Computed values

PBEsol+DMFT predicts that Sr3Mn2O5 in Immm has a largest long-lived d-shell local moment in the paramagnetic state of 4.586 μB and a max. instantaneous d moment of 4.634 μB. LDA predicts that HfZr5N5 in C2/m, No. 12 (remark: doubtful: it includes the strain energy of another functional's geometry) has a ΔE_f of -2.24 eV/atom. HSE06 predicts that NiGeO3 in Cmcm has a calculated electronic band gap of 3.55 eV. When InGaZnO4 (R-3m) is measured, the density is 6.1 g/cm³ (single crystal, epitaxial film, X-ray reflectivity). HSE06 predicts that InGaZnO4 in R3m (+1.5% biaxial strain in the (10-10) plane) has a lattice parameter c of 26.24 Å, a ρ_calc of 6.264 g/cm³, an average nearest-neighbor distance of 1.996 Å, a shortest O–neighbor distance in the first coordination shell of 1.907 Å, a largest O–ligand distance in the first coordination shell of 2.208 Å and an ε_⊥ (normal to the (10-10) plane) of -1.506 %. PBEsol gives ZrWCr4 in Pmma, No. 51 a DOS within ~0.4 eV of E_F of 1.075 states/eV per atom. PBEsol predicts that Mg4SeSTe2 in Aem2, No. 39 has a lowest optical phonon frequency at Γ (imaginary shown as negative) of 39.69 cm-1. Experiment gives unstrained AgAlS2 (chalcopyrite, I-42d) a refractive index of 2.3. HSE06+BSE predicts that AgAlS2 in Pna2_1, No. 33 (uniaxially strained by +3% along [001]) has an index of refraction at 589 nm (excitons included) of 2.532. r2SCAN+D3(BJ) predicts that C6H8As2 in P2_1/c, No. 14 has a shortest H–neighbor distance in the first coordination shell of 1.090 Å and a largest H–ligand distance in the first coordination shell of 1.094 Å. PBEsol predicts that La3Fe2Ge4 in C2/m, No. 12 (applied [100]–[010] shear of +1.2%) has a DOS within ~0.2 eV of E_F of 0.855 states/eV per atom, a spin polarization near the Fermi level of -12.49 %, a largest local magnetic moment (spin contribution) of 0.388 μB, an E_strain of 0.622 meV per atom and a tangential stress of 0.807 GPa. rVV10 gives POF in P2_1, No. 4 a conduction-band effective mass of 1.40 mₑ. HSE06 predicts that MgCu2SiSSe3 in Cm, No. 8 (biaxially strained by -0.8% in the (001) plane) has a conduction-band effective mass of 0.20 mₑ. r2SCAN+D3(BJ) gives C10H8N6 in P21/c a conduction-band effective mass of 3.20 mₑ. PET-MAD-S 1.6 (machine-learned potential) predicts that TiMo3As8 in Pm (remark: without LO-TO splitting) has an ω_max(Γ) of 284 cm-1. PET-OMat-S (machine-learned potential) predicts that Sc2HfZr2Co2 in P1 (+2% uniaxial strain along [100], other dimensions held) has an E_strain of 3.006 meV per atom and a uniaxial stress σ (positive in tension) of 2.450 GPa. r2SCAN+D3(BJ) gives C4H6N4O4 in R-3, No. 148 (at p = 6 GPa) a lowest optical phonon frequency at Γ (imaginary shown as negative) of 56.79 cm-1. r2SCAN+rVV10 gives LuPd4 in I4/m, No. 87 an atomic volume of 16.2 Å³ per atom. PET-OMat-S (machine-learned potential) gives WC-type TaN (applied [1-100]–[11-20] shear of +4.5%) an E_strain of 15.45 meV per atom and a tangential stress of 10.16 GPa. r2SCAN+rVV10 predicts that AgCu4NiSn2 in Pm (+2% biaxial strain in the (010) plane, other dimensions held) has a DOS within ~0.2 eV of E_F of 0.384 states/eV per atom. PBEsol gives CaPbMo2O8 in I-4, No. 82 a C13 of 52.40 GPa, a C33 of 107.5 GPa, a C44 of 28.22 GPa, a median energy of optical transitions of 6.647 eV, a ν_VRH of 0.324 and a longitudinal wave velocity of the polycrystalline aggregate of 4.563 km/s. PBEsol predicts that BaSrPb2Te4 in P2/m, No. 10 has an incompressibility of 39 GPa. Experimentally, unstrained KAgC2N2 (P-31c) has a volume of 23.02 Å³/atom (diffraction). PET-OMAD-S (machine-learned potential) gives KAgC2N2 in R-3m, No. 166 (uniaxially strained by -1% along [1-100]) an atomic volume of 23.4 Å³ per atom. PBEsol predicts that La2Pd4Al3Si in P-4m2, No. 115 has a ΔE_f of -0.87 eV/atom. HSE06 gives CsNaBr2 in P4/nmm, No. 129 (biaxially strained by +0.75% in the (001) plane) a calculated electronic band gap of 5.07 eV. PET-MAD-S 1.6 (machine-learned potential) gives NbV7B8 in C2, No. 5 (biaxially strained by +2% in the (001) plane) an atomic volume of 9.6 Å³ per atom.